According to DFT-r2SCAN, Rh2ZnB2 (I4/mmm, tetragonal) has a density of 8.95 g/cm^3, an energy above the lowest-energy combination of other phases of 36 meV per atom, an E_coh of 5.31 eV/atom and a Fermi-level density of states of 0.23 per eV per atom.
At the DFT-r2SCAN level, Hf2InC MAX phase (P63/mmc) shows a density of 11.42 g/cm^3, an energy above the lowest-energy combination of other phases of -36 meV per atom, an E_coh of 6.50 eV/atom and a Fermi-level density of states of 0.23 per eV per atom. When Hf2InC (P63/mmc) is measured, the density is 11.57 g/cm³ (theoretical density from lattice parameters).
At the DFT-r2SCAN level, Cs2TlAlF6 (Fm-3m) shows a cell volume per atom of 18.5 Å³ per atom.
At the r2SCAN+rVV10, averaged at 300 K level, NaSbS2 (R-3m) shows an average hole effective mass of 1.00 m0.
At the r2SCAN+rVV10 level, half-Heusler YNiSb shows a density of 7.13 g/cm^3, an energy above the lowest-energy combination of other phases of -60 meV per atom and an E_coh of 5.01 eV/atom.
At the DFT-PBE level, D019 WIr3 shows a density of 21.45 g/cm^3, an energy above the lowest-energy combination of other phases of -203 meV per atom, an E_coh of 7.96 eV/atom and a Fermi-level density of states of 0.54 per eV per atom.
According to DFT-r2SCAN, L10 TiGa (P4/mmm) has a cell volume per atom of 15.4 Å³ per atom.
At the PBEsol, quasi-harmonic to first order level, Heusler Pd2HfAl (Fm-3m, cubic) shows a PBEsol coefficient of linear thermal expansion (CLTE) at 300 K, averaged over the three axes of 12.6 ppm/K, a DFT-PBEsol average linear TEC in the range 300–1000 K of 12.9 ppm/K and a Grüneisen γ (PBEsol, 300 K) of 2.55. Measurements on it find a linear thermal expansion coefficient of 14 10⁻⁶/K (cubic Heusler, 293 to 723 K, high-temperature powder x-ray diffraction).
At the PET-OMAD, Reuss's bound at 300 K, on a structure that the potential relaxed and DFT didn't level, NbRuSb (F-43m, cubic) shows a bulk modulus in the Reuss approximation at 300 K computed with a machine-learned force field of 162.8 GPa.
According to DFT-r2SCAN, YAgSe2 (P3m1) has a cell volume per atom of 26.4 Å³ per atom.
At the r2SCAN+D4 level, YOBr (P4/nmm) shows a density of 5.00 g/cm^3 and an energy above the lowest-energy combination of other phases of -98 meV per atom.
At the DFT-r2SCAN level, the TmPt2Si2 (112) surface (I4/mmm, tetragonal) shows a work function of 4.50 eV.
At the an independent-particle absorption spectrum (r2SCAN, shifted to HSE06's gap) level, sodium hexafluoroantimonate (Fm-3m, cubic) (gap: HSE06, wavelength: 589, thickness: 500) shows a νd of 89.3.
At the r2SCAN+rVV10 level, Ba2TaN3 (C2/c) shows a density of 6.91 g/cm^3, an energy above the lowest-energy combination of other phases of -259 meV per atom and an E_coh of 5.90 eV/atom.
At the DFT-r2SCAN level, NaInSe2 (R-3m, rhombohedral) shows a density of 5.10 g/cm^3, an energy above the lowest-energy combination of other phases of -45 meV per atom and an E_coh of 3.14 eV/atom.
According to r2SCAN+rVV10, LuInSe2 (R-3m, rhombohedral) has an E_f of -1.44 eV/atom.
At the DFT-r2SCAN level, Pt4Si (P4/nmm, tetragonal) shows an E_f of -0.48 eV/atom.
According to Boltzmann equation in r2SCAN+rVV10, Na4BeAs2 (R-3m, rhombohedral) (temperature: 300) has a r²SCAN+rVV10 κl,avg at T = 300 K of 2.35 W m-1 K-1.
According to DFT-r2SCAN, A15 Mo3Al has an E_f of -0.26 eV/atom.
At the r2SCAN, of the electrons alone, at long wavelengths level, Cd3BeTe4 (P-43m) shows a birefringence Δn of 0.000 and a n of 2.725.
At the DFT-r2SCAN level, Tl2CdSnSe4 (I-42m, tetragonal) shows a high-frequency relative permittivity of 8.49.
At the DFT-r2SCAN level, Cs2LiLuI6 (Fm-3m) shows a net spin moment of 0.00 Bohr magnetons per atom.
According to DFT-r2SCAN, CeTl (Pmmm) has an E_f of -0.43 eV/atom.
At the PBEsol, Reuss's bound at 300 K level, Ru2NbAl (Fm-3m, cubic) shows a PBEsol Reuss bulk modulus KR at 300 K of 243 GPa.
At the r2SCAN, of the electrons alone, at long wavelengths level, magnesium hexafluorostannate (Fm-3m, cubic) shows a n of 1.372 and a birefringence Δn of 0.000.
At the r2SCAN+rVV10 level, rubidium lead bromide (Cmcm, orthorhombic) shows a mh* along the heaviest direction of 1.08 m0, an energy separation to the next band at the valence band maximum of 0.52 eV, a smallest vertical gap to the next band up among states near the conduction band edge of 0.00 eV and a minimum energy spacing between the highest and second-highest valence bands near the band edge of 0.39 eV.
According to DFT-r2SCAN, Zr2AgH2 (I4/mmm) has a net spin moment of 0.00 Bohr magnetons per atom.
According to DFT-r2SCAN, RbSrAs (P4/nmm, tetragonal) has a density of 3.46 g/cm^3, an energy above the lowest-energy combination of other phases of 13 meV per atom and an E_coh of 2.77 eV/atom.
According to DFT-r2SCAN, the (502) surface of CaPtSi (P213) has a work function of 3.83 eV.
According to r2SCAN+rVV10, the YPdSb (310) surface (F-43m, cubic) has a surface formation energy of 1.44 J/m².
According to r2SCAN+rVV10, trigonal rubidium hexafluorogermanate has a static dielectric constant κ of 5.3.
According to PBEsol, of the electrons alone, K2SiF6 (P-3m1) has a n of 1.420 and a birefringence Δn of 0.013. When K2SiF6 (Fm-3m) is measured, the refractive index is 1.339 (single crystal, at 589 nm, 298 K).